Calculated properties

Sb6SeTe8 in P3m1 / r2SCAN+rVV10 / lattice parameter a: 4.265 Å / unit cell dimension c: 30.66 Å / ρ_calc: 6.294 g cm⁻³ / nearest-neighbor distance averaged over all atoms: 3.011 Å
Co2RuNi2Al5 in P4mm / PBEsol / lattice parameter a: 2.911 Å / unit cell dimension c: 14.02 Å / ρ_calc: 6.584 g cm⁻³ / nearest-neighbor distance averaged over all atoms: 2.480 Å / shortest Ru nearest-neighbour distance: 2.516 Å / distance from ruthenium to the furthest atom in its first coordination sphere: 2.535 Å
rhombohedral BN, under 4.5 GPa / r2SCAN+rVV10 / lattice parameter a: 2.491 Å / unit cell dimension c: 9.036 Å / ρ_calc: 2.546 g cm⁻³ / nearest-neighbor distance averaged over all atoms: 1.438 Å / shortest B nearest-neighbour distance: 1.438 Å / distance from boron to the furthest atom in its first coordination sphere: 1.438 Å; vs experimental value: BN (r-BN, R3m) at ambient pressure: a = 2.504, c = 10.01 Å; BN (rhombohedral, R3m) at ambient pressure: density 2.25 g/cm³
W4ReMo3Sn4 in Amm2 / r2SCAN / lattice parameter a: 4.499 Å / lattice constant b: 4.499 Å / unit cell dimension c: 21.99 Å / ρ_calc: 12.57 g cm⁻³ / nearest-neighbor distance averaged over all atoms: 2.736 Å
intermetallic PtZn7Ag in Fmm2 / r2SCAN / lattice parameter a: 3.864 Å / lattice constant b: 11.57 Å / unit cell dimension c: 11.58 Å / ρ_calc: 9.757 g cm⁻³ / nearest-neighbor distance averaged over all atoms: 2.660 Å
GeH4 in C2/c / rev-vdW-DF2 (remark: doubtful) / lattice parameter a: 6.796 Å / lattice constant b: 8.233 Å
moganite (SiO2) in C2/c, +1.5% uniaxial strain along [100] / r2SCAN / lattice parameter a: 14.01 Å / lattice constant b: 4.852 Å / unit cell dimension c: 8.778 Å / ρ_calc: 2.595 g cm⁻³ / nearest-neighbor distance averaged over all atoms: 1.612 Å / shortest O nearest-neighbour distance: 1.611 Å; vs experimental value: unstrained SiO2 (amorphous, fused quartz glass): density 2.2 g/cm³ (293 K)
C8H4Cl2N2 in C2/c, under 1 GPa / r2SCAN+D3(BJ) / lattice parameter a: 3.681 Å / lattice constant b: 18.56 Å / unit cell dimension c: 10.46 Å / ρ_calc: 1.855 g cm⁻³ / nearest-neighbor distance averaged over all atoms: 1.250 Å / shortest C nearest-neighbour distance: 1.082 Å; vs experimental value: C8H4Cl2N2 (C2/c): a = 3.828, b = 18.905, c = 10.887 Å (120 K, X-ray diffraction, on the paper's own axes)
chalcopyrite-type ZnSnSb2, uniaxial strain ∥ [110]: +0.8% / r2SCAN / lattice parameter a: 6.336 Å / unit cell dimension c: 12.62 Å / ρ_calc: 5.605 g cm⁻³ / nearest-neighbor distance averaged over all atoms: 2.693 Å / shortest Zn nearest-neighbour distance: 2.646 Å / distance from zinc to the furthest atom in its first coordination sphere: 2.653 Å; vs experimental value: unstrained ZnSnSb2 (chalcopyrite, I-42d): a = 6.273, c = 12.546 Å (298 K), density 5.752 g/cm³ (X-ray)
Zr2PdSi2 (zirconium palladium silicide) in Immm / r2SCAN / lattice parameter a: 3.810 Å / lattice constant b: 5.407 Å / unit cell dimension c: 8.248 Å / ρ_calc: 6.743 g cm⁻³ / nearest-neighbor distance averaged over all atoms: 2.557 Å
CoPd5Si3 (cobalt palladium silicide) in I-4m2 / r2SCAN / lattice parameter a: 3.966 Å / unit cell dimension c: 16.80 Å / ρ_calc: 8.491 g cm⁻³ / nearest-neighbor distance averaged over all atoms: 2.404 Å
AgZn2GaTe4 (silver zinc gallium telluride) in I-42m / r2SCAN / lattice parameter a: 6.232 Å / unit cell dimension c: 12.19 Å / ρ_calc: 5.742 g cm⁻³ / nearest-neighbor distance averaged over all atoms: 2.658 Å
ZrTaC2 (zirconium tantalum carbide) in P-3m1 / r2SCAN / lattice parameter a: 3.238 Å / unit cell dimension c: 15.88 Å / ρ_calc: 10.23 g cm⁻³ / nearest-neighbor distance averaged over all atoms: 2.274 Å
SrCa3Cu4 in P3m1, -1% uniaxial strain along [1-100] / r2SCAN / lattice parameter a: 4.161 Å / unit cell dimension c: 14.55 Å / ρ_calc: 3.491 g cm⁻³ / nearest-neighbor distance averaged over all atoms: 2.726 Å / shortest Sr nearest-neighbour distance: 3.165 Å / distance from strontium to the furthest atom in its first coordination sphere: 3.194 Å
Ti2HfS4Se2 in Cm, at 4 GPa / r2SCAN+D3(BJ) / lattice parameter a: 18.03 Å / lattice constant b: 3.472 Å / unit cell dimension c: 5.573 Å / ρ_calc: 5.335 g cm⁻³ / nearest-neighbor distance averaged over all atoms: 2.443 Å / shortest Hf nearest-neighbour distance: 2.484 Å
intermetallic Hf4NbFe5 in P4/mmm, ferromagnetic / PBEsol / lattice parameter a: 3.078 Å / unit cell dimension c: 15.40 Å / ρ_calc: 12.37 g cm⁻³ / nearest-neighbor distance averaged over all atoms: 2.656 Å
Ga6AlP6As in R3m, under 4 GPa / HSE06 / lattice parameter a: 3.831 Å / unit cell dimension c: 65.70 Å / ρ_calc: 4.211 g cm⁻³ / nearest-neighbor distance averaged over all atoms: 2.339 Å / shortest P nearest-neighbour distance: 2.330 Å / distance from phosphorus to the furthest atom in its first coordination sphere: 2.343 Å
Zr3PtS6Se2 in P3m1, -3% equibiaxial strain in (0001) / HSE06+D3 / lattice parameter a: 3.548 Å / unit cell dimension c: 24.39 Å / ρ_calc: 5.116 g cm⁻³ / nearest-neighbor distance averaged over all atoms: 2.509 Å / shortest Se nearest-neighbour distance: 2.457 Å / distance from selenium to the furthest atom in its first coordination sphere: 2.648 Å
intermetallic Au3Al in Immm / r2SCAN / lattice parameter a: 3.560 Å / unit cell dimension c: 8.871 Å / ρ_calc: 15.20 g cm⁻³ / nearest-neighbor distance averaged over all atoms: 2.669 Å
ZnGa2SiO6 in P-6m2, under 8 GPa / r2SCAN+D3(BJ) / lattice parameter a: 3.104 Å / unit cell dimension c: 11.71 Å / ρ_calc: 5.590 g cm⁻³ / nearest-neighbor distance averaged over all atoms: 1.796 Å / shortest Zn nearest-neighbour distance: 1.792 Å / distance from zinc to the furthest atom in its first coordination sphere: 1.792 Å
BaB2O4 in R3c, uniaxial strain ∥ [0001]: +2% / r2SCAN / lattice parameter a: 12.54 Å / unit cell dimension c: 12.96 Å / ρ_calc: 3.779 g cm⁻³ / nearest-neighbor distance averaged over all atoms: 1.532 Å / shortest O nearest-neighbour distance: 1.318 Å / distance from oxygen to the furthest atom in its first coordination sphere: 1.415 Å; vs experimental value: unstrained BaB2O4 (R3c): a = 12.576, c = 12.645 Å (98 K, diffraction); unstrained BaB2O4 (β, R3c): density 3.849 g/cm³
SiP in P-3m1 / rev-vdW-DF2 / lattice parameter a: 3.549 Å / unit cell dimension c: 7.529 Å / ρ_calc: 2.388 g cm⁻³ / nearest-neighbor distance averaged over all atoms: 2.284 Å; vs experimental value: SiP (Cmc21): density 2.4 g/cm³ (powder)
C26H20N2O4S4 in C2/c / rVV10 / lattice parameter a: 7.295 Å / lattice constant b: 7.726 Å / unit cell dimension c: 42.58 Å / ρ_calc: 1.532 g cm⁻³ / nearest-neighbor distance averaged over all atoms: 1.223 Å / interaxial angle β in the conventional cell: 92.91 degrees; vs experimental value: a = 7.471, b = 7.748, c = 43.819 Å (293 K, X-ray diffraction, on the paper's own axes)
CaMn2Sb2 (calcium manganese antimonide) in P-3m1, +1% equibiaxial strain in (0001) / PBEsol (remark: not the ground state) / lattice parameter a: 4.216 Å / unit cell dimension c: 7.518 Å / ρ_calc: 5.646 g cm⁻³ / nearest-neighbor distance averaged over all atoms: 2.698 Å / shortest Ca nearest-neighbour distance: 3.139 Å / distance from calcium to the furthest atom in its first coordination sphere: 3.139 Å; vs experimental value: unstrained CaMn2Sb2 (P-3m1): a = 4.536, c = 7.493 Å (single crystal, single-crystal XRD)